Compound; Space group; System; Method; Remark; Result; measured
Hf2N2Te; P63/mmc, #194; -; HSE06; -; D(E) averaged from about 0.2 eV below to about 0.2 eV above E_F 0.040 states/eV per atom; -
CaLi2InS4; I-42m, #121; -; PET-MAD-S 1.6 (machine-learned potential); -; average volume per atom 21 Å3/atom; -
HgZnC4N4S4; I-4, #82; -; r²SCAN+SOC; -; theoretical smallest direct gap 3.164 eV; -
CaLa2HfO6; R3, #146; -; PBEsol; -; E_form -3.4 eV/atom; -
rutile MgF2; P42/mnm; +4.5% shear strain between [001] and [110]; PBEsol; without LO-TO splitting; top zone-centre optical mode 508 cm⁻¹; unstrained MgF2 (rutile, P42/mnm): highest zone-centre phonon 511.2 cm⁻¹ (single crystal, 300 K, Raman spectroscopy)
ordered In0.5Ga0.5N; P-4m2, #115; (100)-plane biaxial strain: +1%; SCAN0; -; theoretical smallest direct gap 2.098 eV; In0.5Ga0.5N (alloy, wurtzite, P63mc): band gap 1.75 eV (film, 295 K, optical absorption)
Ti5Ni3; P4/mmm; on the lattice of Ti5Ir3; r²SCAN+rVV10; -; theoretical E_g 0.0 eV; -
Zn2HfO4; Imma; -; PBEsol; doubtful: two programs disagree under PBEsol; "Tr(κ_L)/3 at 300 K 5.775 W/m·K; average κ_L at 300 K (isotopically pure) 5.816 W/m·K"; -